We ran DFT (r2SCAN) on CaNi2O4 (Pnma) and found that its B_0 is 193 GPa.
We ran DFT (r2SCAN) on MnFeSi2 (P21) and found that its shear elastic modulus is 116 GPa and its elastic modulus (E) is 290 GPa.
We ran Boltzmann equation in PET-MAD, on a structure that the potential relaxed and DFT didn't on BeGa2Se4 (I-4) (temperature: 300) and found that its fractional contribution of the wave-like channel to κ_ph at T = 300 K from the BTE using a machine-learning potential (MLP) is 0.42 %, its relative contribution of four-phonon processes to the scattering of heat-carrying modes at 300 K, from the Boltzmann transport equation with a machine-learned potential is 4.4 %, its cutoff MFP giving half of the total lattice thermal conductivity at 300 K by the BTE with a machine-learned force field is 109.4 nm, its aa component of the lattice thermal conductivity tensor at 300 K (phonon Boltzmann equation, ML interatomic potential) is 10.81 W/(m·K), its κ_L along b at 300 K (BTE, MLIP) is 10.81 W/(m·K) and its phonon thermal conductivity along the c axis at 300 K from the BTE with an ML potential is 12.41 W/(m·K).
We ran DFT (r2SCAN) on CuAu4Sn (R3) and found that its shear elastic modulus is 18 GPa and its elastic modulus (E) is 50 GPa.
When BaMg4SnBi2 (R-3m) is calculated with PBE0, the volume per atom is 31.0 Å3/atom.
When VTc6C (R-3) is calculated with DFT (r2SCAN), the B_0 is 301 GPa.
When HoScZn (Pnma) is calculated with DFT (PBEsol), the crystal density is 6.89 g cm⁻³ and the electronic density of states at the Fermi level N(E_F) is 0.56 per eV per atom.
We ran r2SCAN, with HSE06's ε∞ on TiTaVO6 (P-42_1m) and found that its highest optical phonon frequency for q → 0 including the nonanalytic term is 851 cm^-1 and its greatest of the three principal refractive indices is 2.41.
When nitratine (NaNO3) (R-3c) is calculated with DFT (r2SCAN), the ΔE_f is -1.01 eV atom⁻¹. In the lab, NaNO3 (R-3c) shows a formation enthalpy of -466.68 kJ/mol (298 K).
When Ba16GeO17 (P1) is calculated with hybrid DFT (HSE06), the computed E_g (with SOC) is 2.45 eV.
When Ba2Y2Sc2HfRu2As2O8 (I4/mmm) is calculated with DFT (LDA), the ΔE_f is -2.92 eV atom⁻¹.
We ran DD-r2SCANH with spin-orbit coupling on ScAsS3 (Cmc2_1) and found that its DD-r²SCANH direct–fundamental gap difference E_g,dir − E_g is 0.50 eV.
When GeSi11C12 (P-4m2) (carriers: electrons) is calculated with HSE06 with spin-orbit coupling where it matters, at 300 K, the electron density-of-states effective mass (HSE06) is 0.51 mₑ.
When Hg2Zn (Pnnm) is calculated with DFT (r2SCAN), the volume per atom is 22.8 Å3/atom.
We ran DFT (r2SCAN) on Cu2TiVMo2O12 (P1) and found that its B_0 is 141 GPa.
We ran DFT (r2SCAN) on the (111) surface of Ga4ON3 (P-43m) and found that its E_surf is 0.78 J m-2.
When TiMo2(21-30) (P-3m1) is calculated with r2SCAN+rVV10, the E_surf is 3.11 J m-2.
We ran DFT (r2SCAN) on Heusler Co2FeSi(110) and found that its E_surf is 2.32 J m-2.
We ran Boltzmann equation in r2SCAN on BaNiO3 (P6_3cm) (temperature: 300) and found that its average κ_L at 300 K (BTE, r2SCAN) is 13.98 W/(m·K), its minimum over directions of the r2SCAN lattice thermal conductivity (LTC) at 300 K is 2.62 W/(m·K), its κ_L,max/κ_L,min (r2SCAN, 300 K) is 14.0, its mean fractional phonon linewidth ⟨Γ/ω⟩ at T = 300 K from r²SCAN is 1.5 % and its off-diagonal fraction κ_OD/κ_L at 300 K (BTE, r2SCAN) is 6.12 %.
We ran HSE06, on the structure from r2SCAN, of the electrons alone, at long wavelengths on GdAu3O6 (I4_1/a) and found that its HSE06 birefringence is 0.289 and its refractive index n (HSE06) is 2.396.
When CoNi4Pd4 (I4/mmm) is calculated with DFT (r2SCAN), the ΔE_f is 0.04 eV atom⁻¹.
When Cs6CdTl6Ge6(0001) (R-3) is calculated with DFT (PBEsol) (remark: perhaps lowered by a distortion), the E_surf is 0.18 J m-2.
When ilmenite CdTiO3 (R-3) is calculated with r2SCANh, the computed E_g^dir is 4.51 eV, the computed E_g (with SOC) is 4.41 eV, the crystal density is 5.90 g cm⁻³ and the energy relative to the most stable decomposition products is -27 meV atom⁻¹. Experiment gives it a density of 5.8 g/cm³ (ilmenite). Experiment gives CdTiO3 (R-3) a band gap of 3.98 eV (film, 125.07 nm, UV-Vis transmission).
We ran hybrid DFT (HSE06) on ScSbTe3 (Fddd) and found that its volume per atom is 32.8 Å3/atom.
When Rh2Ge (Fm-3m) is calculated with DFT (PBEsol), the ΔE_f is -0.36 eV atom⁻¹.
When NaInTe2 (I4/mcm) is calculated with DFT (r2SCAN), the clamped-ion dielectric permittivity ε(∞) is 8.19.
When Cs7Rb2AuO (Cmcm) is calculated with DFT (r2SCAN), the volume per atom is 78.8 Å3/atom.
We ran DFT (PBEsol) on K3C4S (R-3m) and found that its volume per atom is 24.0 Å3/atom.
When Sr2EuMgSi2O8 (P2_1/c) is calculated with DFT (r2SCAN), the shear elastic modulus is 63 GPa and the elastic modulus (E) is 159 GPa.
We ran HSE06+D3 on WTeSe (Pnma) (spin-paired calculation) and found that its crystal density is 9.76 g cm⁻³.
We ran r2SCAN with the coupling to phonons on ZrNbC2 (P4/nmm) (spin-orbit: if heavy) and found that its Sommerfeld coefficient γ (r2SCAN, SOC-corrected where applicable) is 6.38 mJ/(mol K²).
We ran DFT (r2SCAN) on Sc4S3Cl2 (R-3m) and found that its magnetic moment is 0.00 μ_B/atom.